B3PW91 run on Si (Ia-3), at 4.5 GPa finished: volume = 17.5 Å³/atom [expt.: Si (Ia-3) at ambient pressure: volume 18.26 Å³/atom (diffraction)]
hybrid DFT (HSE06) run on Ti2RuMoN4 (P-6m2), in the unit cell of Ti2NbMoN4 finished: density of states within about 0.2 eV of the Fermi level = 0.416 states/eV per atom
DFT (r2SCAN) run on TiVMo2O6 (R3), (0001)-plane biaxial strain: +3.6% (remark: doubtful: two programs disagree under PBEsol) finished: spin polarisation near the Fermi level = 72.04 %
SCAN+rVV10 run on ordered Mg0.2Zn0.8Se (R3m) (remark: doubtful: it includes the strain energy of another functional's geometry) finished: formation energy = -0.88 eV/atom
PET-MAD-S 1.6 (machine-learned potential) run on ZrAu5P (P4/mmm) finished: formation energy = -0.07 eV/atom
hybrid DFT (HSE06) run on Cs4BaSr3Bi4 (I-42m), -1.6% biaxial strain in the (001) plane finished: volume = 51.1 Å³/atom
MACE-MPA-0 (machine-learned potential) run on YRu2Ge2 (I4/mmm) finished: lowest optical phonon at the zone centre (negative if imaginary) = 89.29 cm⁻¹
hybrid DFT (HSE06) run on thorium nitride bromide (P4/nmm) (remark: doubtful: it relaxed to a cell whose proportions differ from the given one's by over 8%; without LO-TO splitting) finished: highest zone-center phonon = 610 cm-1
hybrid DFT (HSE06) run on CsRbMg3SiAs4 (P2) (remark: doubtful: it includes the strain energy of another functional's geometry) finished: energy of mixing from Rb2Mg3SiAs4 and Cs2Mg3SiAs4 in the C222 structure = 0.807 meV/atom
TM run on MgCdZn2S4 (Cm), (001)-plane biaxial strain: +2.4% finished: calculated band gap = 1.97 eV
rSCAN run on MgLaZn2In (I-4m2) finished: density of states within about 0.2 eV of the Fermi level = 0.519 states/eV per atom
hybrid DFT (HSE06) run on CaMgAg (I4mm) finished: formation energy = -0.19 eV/atom
DFT (r2SCAN) run on WPtRu (P4/nmm), in the unit cell of WPtCu finished: resistivity at 300 K = 18.8 μΩ cm
MACE-MPA-0 (machine-learned potential) run on Sr2As2O2Te2Se (C2/m) finished: bulk modulus = 31 GPa
AM05 run on In6AlSb7 (I-4m2) (remark: doubtful: it includes the strain energy of another functional's geometry) finished: formation energy = -0.10 eV/atom
DFT (PBEsol) run on SiO2 (P21/c), +1.5% biaxial strain in the (100) plane, other dimensions held (remark: without LO-TO splitting) finished: highest zone-center phonon = 1189 cm-1 [expt.: unstrained SiO2 (P42/mnm): highest zone-centre phonon 966.2 cm⁻¹ (Raman)]
OFR2 run on L12 TiPd3 (Pm-3m), under uniaxial strain of +1.5% in the [111] direction finished: volume = 14.6 Å³/atom [expt.: unstrained TiPd3 (Pm-3m): volume 13.94 Å³/atom (diffraction)]
DFT (PBEsol) run on NaAg3ZrSe4 (P-43m) finished: static dielectric constant = 7.5
TM run on Zr2Sn (I4/mcm) finished: formation energy = -0.59 eV/atom
DFT (r2SCAN) run on LaZnPN (R3m) finished: resistivity from phonons at 300 K (in the basal plane) = 71.71 μΩ cm, resistivity from phonons at 300 K (along c) = 94.92 μΩ cm, electron-phonon coupling constant λ = 0.713, electrons' mean free path at 300 K = 2.384 nm
DFT (PBEsol) run on SrPdFeGe2 (F222) finished: lattice constant a = 6.004 Å, lattice constant b = 6.001 Å, lattice constant c = 10.29 Å, density = 7.076 g/cm³, mean distance to the nearest neighbour = 2.611 Å, mean distance from Fe to its 4 nearest neighbours = 2.439 Å
AM05 run on Pt7Ag (Fm-3m) finished: calculated band gap = 0.00 eV
vdW-DF-cx run on lanthanum orthoantimonate (Cmmm) finished: hole mass (harmonic mean over directions) = 1.066 m_e
B1WC run on Mg3Zn3S5Se (P3m1) finished: calculated band gap = 2.93 eV